First-principles data

DFT (PBEsol) run on MnSn2 (I4/mcm), +1.6% uniaxial strain along [001] finished: atomic volume = 18.9 Å³/atom [expt.: unstrained MnSn2 (I4/mcm): volume 20.13 Å³/atom (diffraction)]
PET-MAD-S 1.6 (machine-learned potential) run on rhombohedral Li4CuBr5 (R3m), -1% uniaxial strain along [11-20] finished: atomic volume = 24.2 Å³/atom
DFT (r2SCAN) run on AgPO3 (R-3) finished: atomic volume = 10.5 Å³/atom [expt.: AgPO3 (P21/c): volume 13.24 Å³/atom (293 K, diffraction)]
rVV10 run on monoclinic ordered Al0.25Ga0.75SnTe (Pm) finished: atomic volume = 33.7 Å³/atom
hybrid DFT (HSE06) run on cubic VGe (P2_13) finished: atomic volume = 14.0 Å³/atom
PET-OMat-S (machine-learned potential) run on monoclinic Hf2TiVO8 (C2/m) finished: atomic volume = 11.6 Å³/atom
DFT (PBEsol) run on rhombohedral Hf2V3Rh (R-3m), +0.5% biaxial strain in the (0001) plane finished: atomic volume = 15.8 Å³/atom
MACE-MPA-0 (machine-learned potential) run on orthorhombic BaFePtP2 (F222) finished: atomic volume = 19.9 Å³/atom
rVV10 run on C14H8AuSb6O2 (P-1), at 3 GPa finished: atomic volume = 13.3 Å³/atom
MACE-MPA-0+D3(BJ) (machine-learned potential) run on monoclinic SiH4 (silane) (C2/c), at 2 GPa (remark: doubtful: it relaxed to a cell whose proportions differ from the given one's by over 8%) finished: atomic volume = 10.1 Å³/atom
DFT (r2SCAN) run on monoclinic K2SnSeTe (P2_1/m), +2.25% uniaxial strain along [010] finished: atomic volume = 39.9 Å³/atom
GFN1-xTB (tight binding) run on tetragonal In2BAl2P5 (I-4m2) finished: atomic volume = 21.4 Å³/atom
hybrid DFT (HSE06) run on tetragonal Hf4ZrN4 (I4/m), -0.5% biaxial strain in the (001) plane finished: atomic volume = 12.8 Å³/atom
hybrid DFT (HSE06) run on Fe2Sb3 (R-3c) (remark: doubtful) finished: atomic volume = 22.2 Å³/atom
SG4 run on KHgNO3Cl2 (P63/mmc) (remark: doubtful: it relaxed to a cell whose proportions differ from the given one's by over 8%) finished: atomic volume = 21.2 Å³/atom
DFT (r2SCAN) run on rhombohedral Li2SiSO6 (R3) finished: atomic volume = 8.3 Å³/atom
rVV10 run on monoclinic ordered Al0.75Ga0.25GeSe (C2/m) finished: atomic volume = 25.4 Å³/atom
rVV10 run on monoclinic C4OS5 (Pc), at 8 GPa finished: atomic volume = 14.1 Å³/atom [expt.: C4OS5 (Pc) at ambient pressure: volume 18.66 Å³/atom (294 K, diffraction)]
rVV10 run on monoclinic C8H7SbTe2 (P2_1) finished: atomic volume = 14.1 Å³/atom
DFT (r2SCAN) run on Pt3Ni4 (Immm), spins alternating (110) planes finished: atomic volume = 12.8 Å³/atom
rMS-RPBEl run on orthorhombic Al3B4P5As2 (Imm2), -1.5% biaxial strain in the (010) plane finished: atomic volume = 15.6 Å³/atom
PET-OMat-S (machine-learned potential) run on rhombohedral ordered Si0.5Ge0.5 (R3m) finished: atomic volume = 22.0 Å³/atom
hybrid DFT (HSE06) run on tetragonal Hf4TaN4 (I4/m) finished: atomic volume = 12.5 Å³/atom
MACE-MPA-0 (machine-learned potential) run on orthorhombic Hf2ZrTi3Ge2Si (Amm2) finished: atomic volume = 17.6 Å³/atom
rMS-RPBEl run on cubic NbCo2Ag (Pm-3m) finished: atomic volume = 13.8 Å³/atom
hybrid DFT (HSE06) run on Y2IrNi3 (R-3m) finished: atomic volume = 15.8 Å³/atom
MACE-MPA-0 (machine-learned potential) run on W3Mo3Ni2 (P4mm) finished: atomic volume = 14.6 Å³/atom
DFT (PBEsol) run on tetragonal FeRh4ZnSn2 (P4/mmm) (remark: not the ground state) finished: atomic volume = 14.7 Å³/atom
r2SCAN+D3(BJ) run on Na4SrTe2F2 (P4/mmm) finished: atomic volume = 30.5 Å³/atom
r2SCAN+rVV10 run on tetragonal CdRuNi2C (P4/mmm), +3% uniaxial strain along [100] finished: atomic volume = 12.0 Å³/atom
PET-OMat-S (machine-learned potential) run on NaHg (Cmcm) finished: atomic volume = 26.6 Å³/atom [expt.: volume 25.26 Å³/atom (diffraction)]
PET-OMat-S (machine-learned potential) run on triclinic YScAlIn3Te6 (P1) finished: atomic volume = 32.4 Å³/atom